## Pd4Lu (#87)
DFT-HSE06 results
density of states N(E) averaged over approximately E_F ± 0.2 eV: 0.282 states/eV per atom
Hill-averaged shear modulus G_H: 42.70 GPa
VRH Young's modulus: 116.3 GPa
elastic stiffness constant C11: 200.3 GPa
elastic stiffness constant C12: 104.5 GPa
elastic stiffness constant C13: 117.3 GPa

## Ag2Pd5As (#139)
PET-MAD-S 1.6 (machine-learned potential) results
remark: doubtful: it relaxed to a cell whose proportions differ from the given one's by over 8%
enthalpy of formation: -0.16 eV atom⁻¹

## SnSr2H8 (#12), -1% biaxial strain in the (001) plane
DFT-HSE06 results
first-shell H bond distance (max.): 2.423 Å
out-of-plane strain ε_⊥ for the (001) orientation: 0.510 %

## Co4Ti3 (#139)
PET-OMat-S (machine-learned potential) results
Hill-averaged shear modulus G_H: 64.17 GPa
VRH Young's modulus: 167.8 GPa
elastic stiffness constant C11: 223.3 GPa
elastic stiffness constant C12: 122.1 GPa
elastic stiffness constant C13: 105.3 GPa
elastic stiffness constant C33: 203.1 GPa

## PbSnO3 (R-3), +1.5% uniaxial strain along [1-100]
DFT-r2SCAN results
a-axis length: 5.504 Å
lattice constant c: 19.79 Å
mass density: 7.246 g/cm3
average nearest-neighbour interatomic distance: 2.111 Å
shortest Pb–X distance (X in the first shell): 2.270 Å
first-shell Pb bond distance (max.): 2.280 Å
expt.: unstrained PbSnO3 (phase not stated): density 8.1 g/cm³

## monteponite (CdO)
rev-vdW-DF2 results
volume: 13.5 Å3/atom
expt.: volume 12.94 Å³/atom (diffraction)

## Sc3As4 (#220), on the lattice of U3As4
HSEsol results
calculated band gap: 0.00 eV

## Rb3AuGe4 (Pmmn), on the lattice of Cs3AuGe4
DFT-r2SCAN results
remark: doubtful
hole effective mass (harmonic mean over directions): 0.578 m_0